With PBE, we obtain for Zn2PN3 (Cmc2_1, No. 36) a cell parameter a of 9.409 angstrom, a cell length b of 5.499 angstrom and a length of lattice vector c of 4.987 angstrom. As measured, it has a = 9.378, b = 5.477, c = 4.924 Å (powder X-ray diffraction, on the paper's own axes). Calculations on paraelectric SbSI (Pnma) with r²SCAN+rVV10, Reuss's bound, as under hydrostatic pressure yield a B0 of 20 GPa. With rVV10, we obtain for Fe2BP3O12 (P6_3/m, No. 176) a μ_spin(Fe) of 3.74 Bohr magnetons. With G0W0@HSE06, we obtain for orthorhombic GeSe (on the r2SCAN+rVV10 structure) a calculated minimum direct energy gap of 1.61 eV. In experiments on it, the smallest direct gap is 1.21 eV (orthorhombic layered, 300 K, photoreflectance). With RPBE, we obtain for Al2Be3Si6O18 (P6/mcc, No. 192) an electronic part of the relative permittivity (εel) of 2.53. Calculations on 2H-MoSe2 (P63/mmc) with B3LYP (remark: it relaxed far from the starting structure) yield an electronic part of the relative permittivity (εel) of 8.10. When it is measured, the electronic permittivity is 17.1 (2H, in the basal plane, infrared reflectivity). Calculations on scheelite-type MoBaO4 (I4_1/a, No. 88) with vdW-DF-cx (remark: without LO-TO splitting) yield an ω_max(Γ) of 885 cm^-1. In experiments on it, the highest zone-centre phonon is 892 cm⁻¹ (spontaneous Raman). With LAK, we obtain for WOF4 (P-1, No. 2) a volume of 13.5 Å³ per atom. When WOF4 (C2/m) is measured, the volume is 14.86 Å³/atom (diffraction).